First-principles data

| compound | symmetry | system | lab value | method | remark | result |
|---|---|---|---|---|---|---|
| 1T-SnSSe | - | -0.8% isotropic strain within the (0001) plane | - | PBEsol+D3(BJ) | - | calculated Eg^dir 1.275 eV |
| Sr3GeTe | P3m1 | - | - | MACE-MPA-0 (machine-learned potential) | - | polycrystalline shear modulus in the Voigt-Reuss-Hill approximation 11.48 GPa; VRH Young's modulus 30.26 GPa; elastic tensor component C11 46.79 GPa; elastic tensor component C12 32.62 GPa; elastic tensor component C13 15.34 GPa; elastic tensor component C33 37.35 GPa |
| CrMo2NbN4 | P2/m | -1.5% isotropic strain within the (100) plane | - | DFT (PBE) | - | net spin moment 0.05 μB per atom |
| SnPbS2 | Pmm2 | - | - | r2SCAN meta-GGA | - | lowest optical-branch frequency at the BZ center (negative for an imaginary mode) -115.3 1/cm |
| MoWS4 | P-6m2 | -1.5% isotropic strain within the (0001) plane | unstrained Mo0.5W0.5S2 (alloy, P63/mmc): smallest direct gap = 1.86 eV (300 K, A exciton transition energy, exciton binding not added) | PBE0@PBE | - | calculated Eg^dir 3.011 eV |
| TiZrN2 | P4/mmm | - | - | DFT (PBEsol) | - | Debye temperature derived from elastic moduli 781.9 K |
| TiHfCl8 | P2 | -1.5% uniaxial deformation along [001] | - | PBE+D3(BJ) | - | a-axis length 6.051 Å; b lattice parameter 7.376 Å; lattice parameter c 6.139 Å; ρ 3.227 g/cm^3; mean NN distance 2.319 Å; minimum first-shell distance around Cl 2.182 Å |
| ZrSnSe2Te2 | - | sheet, +4.8% uniaxial strain along a shortest lattice vector | - | DFT (PBEsol) | doubtful | strain energy 15.02 meV/atom |
| BiAuSeTe | P3m1 | at 2 GPa | - | DFT (PBE) | - | mean atomic volume 31.0 Å³ per atom |
| SnMgS2 | P4mm | at the lattice parameters of CdSnS2 | - | MS2 | - | calculated Eg^dir 1.113 eV |
| TiSiO4 | P-3m1 | at 2 GPa | - | DFT-LDA | - | calculated Eg^dir 3.208 eV |
| GaSb-I | - | +4.5% biaxial strain in (001), no Poisson relaxation | unstrained GaSb (zinc blende, F-43m): highest zone-centre phonon = 225.6 cm⁻¹ (Raman scattering) | DFT (PBEsol) | without LO-TO splitting | highest-frequency Γ mode without LO–TO splitting 197 1/cm |
| Nb2Zr4C3N3 | P3m1 | - | - | DFT (PBEsol) | - | ρ 7.423 g/cm^3; mean NN distance 2.256 Å; a-axis length 3.211 Å; lattice parameter c 15.75 Å |
| AlW6Si | Pm-3 | - | - | DFT (PBE) | - | mean atomic volume 15.4 Å³ per atom |
| Ga6N3P2As | P3m1 | -1.2% biaxial strain in the (0001) plane | - | DFT (PBEsol) | - | D(E) averaged from about 0.4 eV below to about 0.4 eV above EF 0.089 states/eV per atom; strain energy 3.271 meV/atom; half-trace of the in-plane stress tensor (compression negative) -2.689 GPa |
| Au3CdSn | P3m1 | +3.6% shear strain between [11-20] and [0001] | - | DFT (PBEsol) | - | mean NN distance 2.763 Å |